First-principles data

DFT-PBE run on SiGe [P1] finished: volume = 19.9 Å³/atom
GFN1-xTB (tight binding) run on HfSi5N8 [Pm] finished: volume = 12.0 Å³/atom
DFT-PBE run on HfZrVGeO8 [I-4] (remark: doubtful: it includes the strain energy of another functional's geometry) finished: energy of formation = -2.70 eV/atom
DFT-PBE run on alpha-Zr [P63/mmc] finished: volume = 23.4 Å³/atom; vs experiment: volume 23.28 Å³/atom (diffraction)
DFT (r2SCAN) run on WCu [P4/nmm] finished: volume = 14.1 Å³/atom
DFT-PBE run on RuIr4Co3 [P2], +2.25% shear strain between [001] and [010] (remark: doubtful) finished: energy relative to the unstrained cell = 3.696 meV/atom, shear stress = 3.969 GPa
DFT-PBE run on Pt3P2Se2 [I2_13] finished: density of states within about 0.4 eV of the Fermi level = 0.402 states/eV per atom
DFT-PBEsol run on alpha-plumbous fluoride [Pnma], biaxial ε_∥ = +1.2%, (001) plane finished: lattice constant a = 6.468 Å, lattice constant b = 3.903 Å, lattice constant c = 7.568 Å, density = 8.523 g/cm³, mean distance to the nearest neighbour = 2.423 Å, shortest distance from F to its first shell of neighbours = 2.407 Å; vs experiment: PbF2 (Pnma): a = 6.44, b = 3.899, c = 7.651 Å (diffraction, on the paper's own axes); unstrained PbF2 (α, orthorhombic, Pnma): density 8.24 g/cm³
DFT-PBE run on FeSe (iron monoselenide), two-dimensional (2D) nanosheet, uniaxial strain ε_xx = -1%, x ∥ shortest lattice vector (remark: doubtful) finished: lowest optical phonon at the zone centre (negative if imaginary) = 141.9 cm⁻¹
DFT-PBE run on ilmenite-type zinc metagermanate [R-3], biaxial ε_∥ = +0.5%, (10-10) plane finished: volume = 10.4 Å³/atom
PBE+rVV10L run on cubic Cs3Sb [Fm-3m], -3% uniaxial strain along [110] finished: calculated smallest direct gap = 0.899 eV; vs experiment: unstrained Cs3Sb (alloy, Fd-3m): band gap 1.6 eV (300 K)
r2SCAN+rVV10 run on InScAsCl [R3m], pressurized to 2 GPa (remark: without LO-TO splitting) finished: top optical phonon = 382 cm-1
PBE+U run on Pb5ZrCr4O15 [Cmm2] finished: largest spin moment on one atom = 2.900 μB
SevenNet-l3i5 (machine-learned potential) run on Cd6S3Se2Te [P3m1], biaxial ε_∥ = +1.5%, (0001) plane finished: energy relative to the unstrained cell = 2.964 meV/atom, mean in-plane stress, positive in tension = 1.081 GPa
DFT (LDA) run on TaNbGe2 [R-3m] finished: calculated band gap = 0.00 eV
DFT-PBE run on marcasite-type ruthenium diantimonide finished: lowest optical phonon at the zone centre (negative if imaginary) = 87.00 cm⁻¹
PET-MAD-S 1.6 (machine-learned potential) run on breithauptite (nickel monoantimonide), biaxial ε_∥ = -1%, (0001) plane (remark: without LO-TO splitting) finished: top optical phonon = 252 cm-1
DFT-PBE run on NaScSTe [R3m], R3m site ordering, fraction of unlike pairs = 50% finished: energy relative to the R3m order with 33% unlike pairs = 16.34 meV/atom
DFT (LDA) run on HfTe2 (hafnium(IV) telluride) [P6_3/mmc] (remark: without LO-TO splitting) finished: top optical phonon = 187 cm-1
rev-vdW-DF2 run on In4Ga4SSe7 [Pm] finished: energy of formation = -0.52 eV/atom
DFT (r2SCAN) run on WMoSe4, two-dimensional (2D) nanosheet, in-plane ε_xx = ε_yy = +2% finished: mean electron mass = 0.37 m_e
rVV10 run on 1T-chromium diselenide, +3% strain applied along the [11-20] axis finished: volume = 21.1 Å³/atom
DFT (LDA) run on SnPtS4 [P2/m], +1% biaxial (100) strain at constant perpendicular cell length finished: calculated smallest direct gap = 0.951 eV
rVV10 run on Fe (elemental iron) [Fm-3m] (remark: doubtful) finished: calculated band gap = 0.00 eV; vs experiment: Fe (Im-3m): band gap 0 eV (a metal, no gap)
DFT-PBE run on RuNiBi2 [P-3m1], +1.6% biaxial strain in the (0001) plane finished: volume = 21.0 Å³/atom
DFT-PBE run on HfPtSi4 [Amm2], pressurized to 4 GPa finished: calculated band gap = 0.00 eV
SevenNet-0 (machine-learned potential) run on CaIrO3-type gallium sesquioxide finished: energy relative to the C2/m structure = 257.1 meV/atom
r2SCAN+rVV10 run on Na2TaNbO6 [R-3], -3% uniaxial strain along [0001], other dimensions held finished: mean electron mass = 0.53 m_e
SevenNet-l3i5 (machine-learned potential) run on HfZrTi2Si4 [Pm], +3% biaxial (010) strain at constant perpendicular cell length finished: energy relative to the unstrained cell = 27.64 meV/atom, mean in-plane stress, positive in tension = 8.401 GPa
HSE06+D3(BJ) run on MgCdZn2O4 [Imm2] (remark: doubtful: it includes the strain energy of another functional's geometry) finished: energy relative to the P4/mmm order = 1.570 meV/atom
EAM (force field) run on TiTaMo [Imma] finished: bulk modulus = 186 GPa
rev-vdW-DF2 run on hexagonal InGaO3 [P63/mmc], +2% biaxial strain in the (0001) plane finished: calculated smallest direct gap = 1.589 eV; vs experiment: unstrained InGaO3 (β-Ga2O3 type, C2/m): band gap 3.3 eV (approximate)